crystal	symmetry	system	functional	volume [Å³/atom]	experiment
HfV2WO10	P4	at 10 GPa	r2SCAN	11.5	-
ordered Sn$_{2}$Te$_{2.5}$S$_{0.5}$	C2/m	-	PBEsol	29.5	-
In$_{4}$Zn$_{2}$La$_{3}$	C2/m	-	PBEsol	25.8	-
C$_{7}$H$_{9}$N	Fdd2	pressurized to 0.5 GPa	r2SCAN+D3(BJ)	8.6	C7H9N (Fdd2) at ambient pressure: volume = 9.48 Å³/atom (120 K, diffraction)